Simulation summary

With DFT-r2SCAN, we obtain for CoFeS4 (No. 14) a bulk modulus B0 of 130 GPa. With DFT-HSE06, we obtain for BrCe2ISi2 (No. 156) a theoretical band gap of 0.00 eV. With DFT-r2SCAN, we obtain for La2Pd3Si3 (No. 59) a 11 component of the elastic stiffness tensor in Voigt notation of 158 GPa, a 12 component of the elastic stiffness tensor in Voigt notation of 75.4 GPa, a 13 component of the elastic stiffness tensor in Voigt notation of 89.0 GPa, a 22 component of the elastic stiffness tensor in Voigt notation of 174 GPa, a 23 component of the elastic stiffness tensor in Voigt notation of 96.8 GPa and a 33 component of the elastic stiffness tensor in Voigt notation of 181 GPa. Calculations on Si with DFT-HSE06 yield a theoretical band gap of 1.14 eV. When it is measured, the band gap is 1.12 eV (diamond cubic, 300 K, absorptance spectroscopy with Tauc analysis).